Computed values

PrPd6Si4 (P-6m2, no. 187) by DFT-r2SCAN (remark: 4f moments left out) → net magnetic moment μ 0.0 μ_B/atom
YbRh2Ge2 (I4/mmm) by DFT-r2SCAN → net magnetic moment μ 0.0 μ_B/atom
Li5H4F (R3m) by DD-r2SCANH → bandgap difference (lowest direct − fundamental, DD-r2SCANH) 0.26 eV
Mg4Ag3Bi (P4/mmm, no. 123) by DFT-r2SCAN → ΔHf -0.2 eV/atom
CaYMg2 (Fm-3m, no. 225) by DFT-r2SCAN → net magnetic moment μ 0.0 μ_B/atom
half-Heusler ScAuSn (F-43m) by r2SCAN, averaged at 300 K → mean hole effective mass mh* 0.498 m0
K2Ta2WO9 (P3, no. 143) by DFT-HSE06 → calculated bandgap energy 3.6 eV
NaZn4SnAs2 (P-6m2, no. 187) by DFT-r2SCAN → net magnetic moment μ 0.0 μ_B/atom
ThMn2Al3 (P6/mmm) by DFT-r2SCAN → degree of spin polarization of the current 22 %, minimum plasma energy ħω_p over all directions 3.74 eV, largest principal value of the plasma frequency tensor 4.36 eV, resistivity scaling figure of merit ρ0 × λ 15.9 10⁻¹⁶ Ω m², minimum ρλ over the transport axes 14.9 10⁻¹⁶ Ω m², worst-axis ρλ product 18.6 10⁻¹⁶ Ω m²
Ba3Ge2O4Te3 (R3m) by an independent-particle absorption spectrum (r2SCAN, shifted to G0W0's gap) → optical birefringence at 285 nm 0.087, index of refraction at 285 nm 2.52, calculated blueshift of the optical absorption onset from the electronic band gap 0.52 eV
SrBi2Al2O7 (I4/mmm, no. 139) by DFT-r2SCAN → clamped-ion dielectric permittivity ε(∞) 5.51, min. optical phonon freq. -113 cm-1, highest Γ-point phonon frequency including LO–TO splitting 759 cm-1
indium(I) iodide (Cmcm, no. 63) by DFT-PBEsol → volume per atom 35 Å³/atom [experiment: volume = 37.35 Å³/atom (diffraction)]